Computed values

- Cd4SSe2Te (Cm), ε_[010] = -3%, uniaxial: PET-MAD-S 1.6 (machine-learned potential) volume 29 Å^3/atom
- Ni3PtCo2Fe2 (Pmm2), ε_[100] = -1.6%, uniaxial: SevenNet-0 (machine-learned potential) volume 12 Å^3/atom
- B2 RuTi, 10 GPa: PET-OMat-S (machine-learned potential) volume 14 Å^3/atom [measured: RuTi (Pm-3m) at ambient pressure: volume 14.47 Å³/atom (diffraction)]
- Hf2CaBaO6 (P4/mmm): DFT-LDA volume 13 Å^3/atom
- LuTlS2 (R-3m), ε_[0001] = +2%, uniaxial: MACE-MPA-0 (machine-learned potential) volume 26 Å^3/atom
- Ga2NSb (P3m1): GGA-PBE volume 19 Å^3/atom
- zinc-blende BP (F-43m), +1.5% (001) biaxial strain: GFN1-xTB (tight binding) volume 12 Å^3/atom [measured: unstrained BP (F-43m): volume 11.68 Å³/atom (diffraction)]
- tetragonal perovskite TiBaO3, +1.5% (100) biaxial strain: rigid-ion Morse (force field) (remark: doubtful) volume 13 Å^3/atom [measured: unstrained TiBaO3 (P4mm): volume 12.86 Å³/atom (diffraction)]
- Ge5SnN8 (F-43m): SevenNet-0 (machine-learned potential) volume 11 Å^3/atom
- bcc Mo: optB88-vdW volume 16 Å^3/atom [measured: volume 15.57 Å³/atom (diffraction)]
- SnGeO4 (Pmn21), -1.6% (001) biaxial strain: PET-OMat-S (machine-learned potential) volume 11 Å^3/atom
- Al2Ga3N5 (I-4m2): GGA-PBEsol volume 11 Å^3/atom